First-principles data

PET-MAD-S 1.6+D3(BJ) (machine-learned potential) predicts that monoclinic zirconium(IV) chloride (P2/c, monoclinic) (+2.4% biaxial strain in the (010) plane, other dimensions held) has an energy relative to the unstrained cell of 2.990 meV/atom and a mean in-plane stress, positive in tension of 0.659 GPa.
SevenNet-l3i5 (machine-learned potential) predicts that rhombohedral H2SiMoO6 (R-3, rhombohedral) has a volume of 7.9 Å³ per atom.
GGA-PBEsol predicts that B2 CoHf (remark: not the ground state) has a net magnetic moment of 0.13 μB per atom.
GGA-PBE predicts that cubic rubidium iodide (Pm-3m, cubic) (on the lattice of CsI) has a shear modulus (Hill average) of 2.38 GPa, a Young's modulus (Hill average) of 6.30 GPa, an elastic constant C11 of 18.61 GPa, an elastic constant C12 of -0.46 GPa and an elastic constant C44 of 0.43 GPa. As measured, unstrained RbI (Fm-3m) has a Young's modulus of 13 GPa (polycrystal, 298 K). As measured, unstrained RbI (rock salt, Fm-3m) has a shear modulus of 5.02 GPa (300 K, Hill average of measured single-crystal constants, ultrasonic pulse).
PET-OMat-S (machine-learned potential) gives cubic iron (Fm-3m, cubic) a volume of 10.3 Å³ per atom. Measurements on it find a volume of 11.58 Å³/atom (diffraction).
r²SCAN gives a freestanding sheet of TaWTe4 (remark: doubtful: it includes the strain energy of another functional's geometry) a formation energy of -0.20 eV per atom.
rigid-ion Morse (force field) predicts that orthorhombic SnSiO4 (Imm2, orthorhombic) has a volume of 23.3 Å³ per atom.
GFN1-xTB (tight binding) gives rhombohedral B5P3As2 (R3m, rhombohedral) (remark: without LO-TO splitting) a highest zone-center phonon frequency of 772 cm⁻¹.
r²SCAN gives monoclinic HfTi2NiSi4 (Pm, monoclinic) (+0.75% biaxial strain in the (100) plane) a density of states within about 0.2 eV of the Fermi level of 0.536 states/eV per atom, an energy relative to the unstrained cell of 1.022 meV/atom and a mean in-plane stress, positive in tension of 1.599 GPa.
HSEsol predicts that CuScCl4 (P2/m) (on the lattice of CuInCl4) has a calculated band gap of 2.16 eV.
CHGNet 0.3.0 (machine-learned potential) gives a freestanding sheet of tin(IV) sulfide a mean in-plane Young's modulus of the sheet of 28.53 N/m.
GGA-PBE predicts that tetragonal Pb2TiNbO6 (P4/mmm, tetragonal) has a volume of 13.1 Å³ per atom.
r²SCAN gives CoAu2CuSn4 (P2/m) (-0.75% uniaxial strain along [001]) a volume of 19.8 Å³ per atom.
MACE-MPA-0 (machine-learned potential) gives rhombohedral Fe2CoNi2 (R-3m, rhombohedral) a bulk modulus of 181 GPa.
GGA-PBEsol predicts that Pt2Mo-type VNi2 (Immm, orthorhombic) (-0.5% biaxial strain in the (100) plane) (remark: doubtful: the average over energy may be far from the value at the Fermi level itself, and can even change the other way) has a density of states within about 0.2 eV of the Fermi level of 0.861 states/eV per atom.
GGA-PBEsol predicts that tetragonal HfNbCN (P4/mmm, tetragonal) (on the lattice of TiNbCN) has an elastic Debye temperature of 697.6 K.
DFT-LDA gives tetragonal zirconium silicon sulfide (P4/nmm, tetragonal) (remark: without LO-TO splitting) a highest zone-center phonon frequency of 370 cm⁻¹. In the lab, it shows a highest zone-centre phonon of 347 cm⁻¹ (tetragonal PbFCl-type, single crystal, 300 K, Raman spectroscopy).
PET-OMAD-S (machine-learned potential) predicts that zinc blende ZnS (-1% biaxial strain in the (001) plane) has a volume of 19.1 Å³ per atom. Measurements on unstrained ZnS (F-43m) find a volume of 20.51 Å³/atom (diffraction).
GGA-PBEsol gives cubic RuGe (Pm-3m, cubic) (+1.2% uniaxial strain along [001]) an energy relative to the unstrained cell of 2.121 meV/atom and a uniaxial stress, positive in tension of 4.340 GPa.
r²SCAN predicts that hexagonal Si3As3N (P63/m, hexagonal) (-1.5% biaxial strain in the (0001) plane) has a calculated smallest direct gap of 1.441 eV.
mBJ gives trigonal NaAsSeTe (P3m1, trigonal) (remark: doubtful) a hole mass (harmonic mean over directions) of 0.213 m_e.
GGA-PBE gives Cs3RbCl4 (Cmmm) a calculated smallest direct gap of 4.969 eV.
GGA-PBEsol gives monoclinic BaCaTi2O6 (Pm, monoclinic) (at 4 GPa) a calculated band gap of 2.02 eV.
PET-OMat-S (machine-learned potential) gives tetragonal aluminium arsenate (P-421m, tetragonal) (remark: without LO-TO splitting) a highest zone-center phonon frequency of 769 cm⁻¹.